Calculated properties

Task: estimate the DFT-LDA result for LiNi6P4 (P-6m2).
Answer: computed band-gap energy 0.00 eV

Task: estimate the GGA-PBE result for Y2GeSiO7 (Cm) (-0.5% strain applied along the [001] axis).
Answer: elastic strain energy 0.146 meV/atom and uniaxial normal stress (compression negative) -0.539 GPa

Q: What does SevenNet-l3i5 (machine-learned potential) give for Al4HfZrC5 (R3m) (-3% equibiaxial strain in (11-20))?
A: The elastic strain energy is 26.58 meV/atom and the mean in-plane stress σ∥ (positive = tensile) is -12.04 GPa.

Q: What does GGA-PBE give for Ba3ZrSn2O9 (Cmmm)?
A: The conduction-band effective mass is 0.27 m₀.

Task: estimate the GGA-PBEsol result for HfZr3O8 (Pm) (+2.4% equibiaxial strain in (001)).
Answer: harmonic mean of the directional hole effective masses 3.244 m₀, elastic strain energy 10.16 meV/atom and mean in-plane stress σ∥ (positive = tensile) 5.774 GPa

Task: estimate the GGA-PBE result for Ga2Al2Sb3P (P3m1) (+3% equibiaxial strain in (0001)) (remark: doubtful: it includes the strain energy of another functional's geometry).
Answer: elastic strain energy 2.817 meV/atom

Q: What does DFT-LDA give for Al2AsSb (R3m)?
A: The compression modulus is 63 GPa.

Task: estimate the rSCAN result for Sn2NS (P4/mmm).
Answer: mean density of states in a window of roughly ±0.2 eV centred on EF 0.569 states/eV per atom

Q: What does PW91 give for HfZrNb4N6 (C2/m)?
A: The ΔHf is -1.50 eV atom⁻¹.

Q: What does GW (G0W0@PBE) give for CdZnSe2 (P3m1) (P = 6 GPa)?
A: The computed direct gap Eg,dir is 1.858 eV.
When CdZnSe2 (alloy, F-43m) at ambient pressure is measured, the band gap is 2.1 eV (experimental value quoted from Adachi's 2009 compilation).

Q: What does rVV10 give for alpha-zirconium nitride iodide (Pmmn)?
A: The harmonic mean of the directional hole effective masses is 0.380 m₀.

Q: What does GGA-PBE give for SnSiO4 (P2) (+2% equibiaxial strain in (001))?
A: The V/N is 15.9 Å³/atom.